Crystal	Symmetry	System	Functional	Volume [Å³ per atom]	measured
tetragonal BiGaIn6	P4/mmm	-	MACE-MPA-0 (machine-learned potential)	27.1	-
tetragonal AmO2	P4_2/mnm	-	r2SCAN-L	15.0	AmO2 (Fm-3m): volume 12.95 Å³/atom (diffraction)
Ti2V3Rh	R-3m	-	GGA-PBEsol	14.5	-
monoclinic OsHBr2Cl4	C2/m	-3% biaxial strain parallel to (100)	HSE06+D3	25.8	-
monoclinic MoRu4Nb	C2/m	-	GGA-PBEsol	14.6	-
monoclinic Mo5Ti2	C2/m	-	GGA-PBEsol	15.3	-
trigonal Al2Ti4CN	P-31m	under 15 GPa pressure	PET-OMAD-S (machine-learned potential)	12.1	-
monoclinic Bi7SbSe12	Pm	-	r2SCAN+D3(BJ)	28.3	-
triclinic C5H3BrN2O2	P1	under 4 GPa pressure	DFT-LDA	9.3	-
ZrRuFeSn	P4/nmm	-	r²SCAN	15.8	-
ScRhCoSi2	C2	+1% uniaxial strain along [100]	PET-OMat-S (machine-learned potential)	14.8	-
cubic MoLi2Se4	Fd-3m	-	vdW-DF-C09	23.0	-